Simulation summary

DFT (PBEsol) gives Ba2In2O5 (Ima2) (+2% uniaxial strain along [010]) a computed smallest direct gap of 0.976 eV. When Ba2In2O5 (Ima2) is measured, the optical gap is 2.94 eV (at an unstated temperature, by diffuse reflectance spectroscopy, on a polycrystal).
evGW@r²SCAN gives CSe$_{2}$ (Pbcn) a computed smallest direct gap of 5.281 eV.
HSE06+D3 gives Br (Cmce) (at 2 GPa) a computed smallest direct gap of 2.863 eV and a hole mass (harmonic mean over directions) of 0.535 m_e.
HSE06 hybrid DFT predicts that Cs$_{4}$CdAs$_{2}$ (R$\bar{3}$m) has a computed smallest direct gap of 1.390 eV, a hole mass (harmonic mean over directions) of 1.310 m_e, a shear modulus (Hill average) of 5.28 GPa, a Young's modulus (Hill average) of 13.80 GPa, an elastic constant C11 of 20.12 GPa and an elastic constant C12 of 8.10 GPa.
WC gives InWN$_{3}$ (Pmc2$_{1}$) a computed smallest direct gap of 1.008 eV.
HSE06+D3(BJ) predicts that TeO2 (Aea2) (remark: doubtful) has a computed smallest direct gap of 1.507 eV. Experiment gives TeO2 (alpha-TeO2 (paratellurite), P41212) a smallest direct gap of 3.79 eV (powder, diffuse reflectance spectroscopy).
HSE06 hybrid DFT predicts that Sr$_{4}$ZnO$_{5}$ (I4) has a computed smallest direct gap of 4.145 eV.
HSE06 hybrid DFT gives ordered Al$_{2}$Si$_{0.5}$Ge$_{0.5}$S$_{5}$ (P1) a computed smallest direct gap of 3.315 eV.
HSE06 hybrid DFT predicts that AgCuCl$_{6}$ (R$\bar{3}$) (at 1.5 GPa) (remark: doubtful) has a computed smallest direct gap of 0.587 eV.
HSE06 hybrid DFT predicts that Li$_{2}$InICl$_{2}$ (I$\bar{4}$2m) has a computed smallest direct gap of 3.495 eV and a hole mass (harmonic mean over directions) of 1.228 m_e.
r²SCAN0 predicts that C$_{4}$H$_{6}$O$_{2}$Se$_{2}$ (P$\bar{1}$) has a computed smallest direct gap of 3.805 eV.
r²SCAN+rVV10 gives ordered Ag$_{2}$FeSnSe$_{3.5}$S$_{0.5}$ (Pm) a computed smallest direct gap of 0.508 eV.
HSE06 hybrid DFT predicts that C$_{2}$H$_{6}$Zn (P2$_{1}$/c) has a computed smallest direct gap of 5.675 eV.
PBEsol+D3(BJ) gives ordered GaSe$_{0.625}$S$_{0.375}$ (P3m1) ((0001)-plane biaxial strain: -1%) a computed smallest direct gap of 1.301 eV.
RS-DDH predicts that huanzalaite (MgWO$_{4}$) has a computed smallest direct gap of 5.574 eV. Experimentally, it has a band gap of 4.06 eV (wolframite, monoclinic).
TM predicts that Ba$_{2}$Sc$_{2}$O$_{5}$ (P4/mmm) (at 20 GPa) has a computed smallest direct gap of 1.482 eV.
r²SCAN+D3(BJ) predicts that C$_{7}$H$_{4}$Br$_{2}$O (P2$_{1}$/m) ((010)-plane biaxial strain: -1.5%) has a computed smallest direct gap of 2.293 eV.
rVV10 predicts that C$_{4}$H$_{20}$B$_{4}$Cl$_{2}$N$_{2}$O$_{6}$ (P$\bar{1}$) (uniaxial ε_[010] = +2.4%, ε$_{⊥}$ = 0) has a computed smallest direct gap of 3.850 eV.
DSH predicts that vacancy-ordered double perovskite Cs2PtCl6 (Fm-3m) (+1.6% uniaxial strain along [110], other dimensions held) has a computed smallest direct gap of 5.187 eV. In experiments on unstrained Cs2PtCl6 (Fm-3m), the optical gap is 2.16 eV (powder).
HSE06 hybrid DFT gives AlTaO4 (Cmcm) a computed smallest direct gap of 5.423 eV.
LDA (VWN) gives Te$_{2}$O$_{2}$SeS (Pm) a computed smallest direct gap of 1.567 eV.
HSE06+D3(BJ) predicts that CH$_{4}$N$_{2}$O (P$\bar{4}$2$_{1}$m) (at 3 GPa) has a computed smallest direct gap of 6.821 eV and a hole mass (harmonic mean over directions) of 4.068 m_e. Experimentally, CH4N2O (P-421m) at ambient pressure has an optical gap of 6.18 eV (optical data).
rVV10 predicts that InGaSSe (R3m) (-1.6% biaxial strain in the (0001) plane) has a computed smallest direct gap of 0.406 eV.
HSE06 hybrid DFT predicts that ScGa$_{2}$YN$_{4}$ (Pmm2) has a computed smallest direct gap of 3.265 eV and a median energy of the optical transitions of 7.322 eV.